[r²SCAN+rVV10] Li2MnCoP2 in P-4m2, +0.5% biaxial strain in the (001) plane: volume per atom = 13.2 Å³ per atom
[rigid-ion Morse (force field)] SrSnO3 in R-3: volume per atom = 14.8 Å³ per atom; vs observed: SrSnO3 (Pnma): volume = 13.13 Å³/atom (diffraction)
[r2SCAN] CaHf2O5 in Cmcm: volume per atom = 14.4 Å³ per atom
[EAM (force field)] W6Mo in Fmmm, -2% biaxial strain in the (010) plane: volume per atom = 15.5 Å³ per atom
[PET-MAD-S 1.6+D3(BJ) (machine-learned potential)] Mo2S3Se in P3m1: volume per atom = 18.5 Å³ per atom
[CHGNet 0.3.0 (machine-learned potential)] Pb2SnSeTe2 in Imm2, +0.8% biaxial strain in the (010) plane: volume per atom = 32.9 Å³ per atom
[PBEsol] Mo5B2Si in I4/mcm: volume per atom = 12.4 Å³ per atom; vs observed: volume = 12.46 Å³/atom (diffraction)
[PBE] TaNbC2 in Pmmn: volume per atom = 11.3 Å³ per atom
[PET-OMat-S (machine-learned potential)] Cs2TlNiF6 in Fm-3m, at 15 GPa: volume per atom = 15.2 Å³ per atom
[PBE] K5NaSe3 in P-62m: volume per atom = 37.3 Å³ per atom
[MACE-MPA-0 (machine-learned potential)] B11 TiAg in P4/nmm, (110) plane strained biaxially by +0.8%: volume per atom = 17.7 Å³ per atom; vs observed: unstrained TiAg (P4/mmm): volume = 17.17 Å³/atom (diffraction)
[PET-OMat-S+D3(BJ) (machine-learned potential)] HfZrS2Se2 in P-3m1: volume per atom = 23.0 Å³ per atom
[PET-OMat-S (machine-learned potential)] PtPd4 in R-3m, under uniaxial strain of -1% in the [0001] direction: volume per atom = 15.3 Å³ per atom
[PBEsol] ZnP2O6 in Cc: volume per atom = 13.4 Å³ per atom; vs observed: volume = 13.17 Å³/atom (293 K, diffraction)
[MACE-MPA-0 (machine-learned potential)] In2GaAl2P5 in Cm, (001) plane strained biaxially by -2%: volume per atom = 22.5 Å³ per atom
[PBEsol] TaNbMo2Ir4Si4 in Pm, (001) plane strained biaxially by -2.4%: volume per atom = 13.9 Å³ per atom